Calculated properties

Experiment gives Sb2SeTe2 (R-3m) a volume of 30.32 Å³/atom (302 K, diffraction). At the PET-OMAD-S+D3(BJ) (machine-learned potential) level, tetradymite-type Sb2SeTe2 [#166] shows a volume per atom of 28 Å3/atom. At the PBE+D3(BJ) level, a sheet of InGaO2 [R3m] (1 layer) (remark: doubtful) shows an electron affinity (EA) of 5.5 eV. According to r²SCAN, Ga4Al2P5N [C2] has a hole effective mass (harmonic mean over directions) of 0.296 m₀, a highest Γ-point phonon frequency of the simulation cell of 589.3 cm⁻¹ and an E_mix (ref. Ga2AlN3 and Ga2AlP3, both I-4m2) of 81.78 meV/atom. At the GGA-PBEsol level, the (11-20) surface of NiFe [R-3m] (6.2 Å film) shows an E_surf of 2.6 J/m2.